Computed values

According to HSE06, the (11-20) surface of Sn2SSe (R-3m) (8.3 Å film) has an E_vac − E_CBM of 3.61 eV. According to PBE+D3(BJ), a (10-11) film of Mg (about 11 Å thick, with Li for the outermost Mg) has a workfunction of 3.54 eV. According to HSE03, DyNbO4 (#13) has a calculated E_gap of 4.66 eV. Measurements on DyNbO4 (monoclinic fergusonite, C2/c) find a band gap of 4.93 eV (powder, UV-vis diffuse reflectance). According to PET-OMAD-S (machine-learned potential), the (100) facet of Zr5CN4 (#12) (9.3 Å slab) has a surface energy γ of 2.87 J/m². According to PBEsol, In2B2AsP3 (#6) has a cell parameter a of 6.390 Å, a unit-cell edge length b of 3.683 Å and a c of 6.652 Å. At the PBE+D3(BJ) level, 1T-HfS2 shows a calculated width of the largest electronic gap close to E_F of 0.848 eV and a calculated energy gap between occupied and unoccupied states of 0.848 eV. Experiment gives HfS2 (P-3m1) a band gap of 1.96 eV. According to PBE+U, Li2VAlO4 (#59) has a magnetic moment of 0.25 μB/atom. At the rVV10 level, rhombohedral graphite (C) (R-3m) shows a volume per atom of 8.9 A^3/atom. In experiments on C (R-3m), the volume is 8.74 Å³/atom (diffraction).